Simulation summary

Hf1 N2 O1 Ti2 [I4mm] by SevenNet-0 (machine-learned potential) -> mean atomic volume 10.4 A^3/atom
Cl2 K1 Na1 (11-20) [R-3m], 8.5 Å film by GGA-PBE -> surface energy γ 0.24 J/m^2
N3 Ta1 Ti1 Zr1 [P3m1], Ta-site vanadium, 1 in 4 by GGA-PBEsol -> substitution energy -0.02 eV
InBP2 [R3m], (11-20) surface, 3.7 Å film by rev-vdW-DF2 -> ionisation energy 5.57 eV
cubic TaC (001), 9.0 Å film by GGA-PBE -> work function φ 3.52 eV; vs experiment: work function 4.3 eV ((001) face, experiment quoted from Aizawa)
Al1 Bi2 O6 Sc1 [R3], neutral vacancy on the Al sublattice, 40-atom cell, from the pure elements by r²SCAN -> E_f 11.23 eV
Ag1 In2 Na3 [Fd-3m], Ag-site Mg, 1 in 4 by r²SCAN -> electronic DOS in a window of about ±0.4 eV centered on the Fermi energy 0.331 states/eV per atom
Ag1 Cd1 Li2 [F-43m] by GGA-PBEsol (remark: without LO-TO splitting) -> ω_max(Γ) 353 1/cm
Fe1 Ni2 Pt1 [Pmmm] by DFT-LDA -> v_L (polycrystal) 5.310 km/s, polycrystalline shear wave velocity 2.648 km/s, elastic Debye temperature θ_D 390.7 K
pyrite-type SnO2 [Pa-3], (001) surface, 10.2 Å film by GGA-PBEsol -> avg. NN distance r_NN 2.038 Å, film thickness measured between the outermost atomic centers 9.421 Å, shortest interatomic distance 1.979 Å
Mg1 O2 Sn1 (010) [P21/m], 5.3 Å film by GGA-PBEsol -> conduction band minimum below the vacuum level 3.06 eV
O3 Ti2 (0001) [R-3c], 4.6 Å film by PBEsol+D3(BJ) -> work function φ 3.35 eV; vs experiment: O3 Ti2 (R-3c): work function 3.9 eV (single crystal, (10-12) face, UHV cleaved)
Ba2 Co1 Mn1 O5 [P4/mmm] by GGA-PBE -> density 6.155 g cm⁻³, avg. NN distance r_NN 2.116 Å, lattice parameter a 5.636 Å, length of lattice vector c 3.979 Å, Ba–neighbour distance averaged over the 10 closest atoms 2.818 Å
Fe1 Li1 N1 (11-20) [P63mc], 8.8 Å film by GGA-PBEsol (remark: doubtful) -> avg. NN distance r_NN 1.844 Å, film thickness measured between the outermost atomic centers 7.535 Å, shortest interatomic distance 1.733 Å
Ca1 Pb1 S2 [R-3m] by GGA-PBE -> electron effective mass m* 0.27 m₀
α-quartz GeO2 [P3121] by HSE06@PBE -> calculated max. energy gap near E_F 5.297 eV, calculated electronic gap between occupied and empty levels 5.297 eV; vs experiment: band gap 6.6 eV (hexagonal, quartz type)
pyrite PtP2 (001), 8.6 Å film by GGA-PBE -> work function φ 5.21 eV
m-HfO2 (010), 10.3 Å film by GGA-PBEsol -> surface energy γ 2.75 J/m^2
ε-Cu3Sn (100) [Pmmn], 4.3 Å film by PBE+D3(BJ) -> electronic DOS in a window of about ±0.2 eV centered on the Fermi energy 0.487 states/eV per atom
Ga1 In4 Te5 [C2/m] by GGA-PBEsol -> shortest interatomic distance 2.980 Å
Ge1 Sn7 [P-43m], Ge-site In, 1 in 4 by GGA-PBE (remark: doubtful) -> substitution energy -0.13 eV
As1 Ge1 Se1 [Pnna] by r2SCAN+D3(BJ) -> calculated direct band gap 1.939 eV
Cl1 Y1, freestanding sheet by r²SCAN -> electronic DOS in a window of about ±0.4 eV centered on the Fermi energy 1.111 states/eV per atom
chalcopyrite CaGeN2 (110), 5.7 Å film by GGA-PBEsol -> calculated band-gap energy 1.75 eV
Mo1 Nb3 Ta2 [P-3m1] by PET-OMat-S (machine-learned potential) -> formation enthalpy -0.02 eV atom⁻¹
InAlPSb [R3m], (11-20) surface, 10.5 Å film by rev-vdW-DF2 (remark: doubtful: it includes the strain energy of another functional's geometry) -> surface energy γ 0.42 J/m^2
Ag1 Cu2 Se4 Ta1 [P-42m] by GGA-PBE (remark: doubtful: it includes the strain energy of another functional's geometry) -> formation enthalpy -0.48 eV atom⁻¹
N1 W1 (10-10) [P63mc], 5.0 Å film by GGA-PBE (remark: doubtful: it includes the strain energy of another functional's geometry) -> surface energy γ 1.00 J/m^2
H1 Li4 N1, film, in (001) orientation,, about 10 Å thick, with Ag for the outermost Li by WC -> ionisation energy 4.79 eV
Bi1 Sb1 Se3 [R3m], freestanding sheet, 1 layer by HSEsol (remark: doubtful) -> conduction band minimum below the vacuum level 4.90 eV
CuPt-ordered GaAlAs2 (11-20) [R3m], 6.0 Å film by GGA-PBE -> ionisation energy 5.14 eV
As2 O1 Si2 (010) [Cmc21], 9.5 Å film by MACE-MPA-0 (machine-learned potential) -> surface energy γ 0.58 J/m^2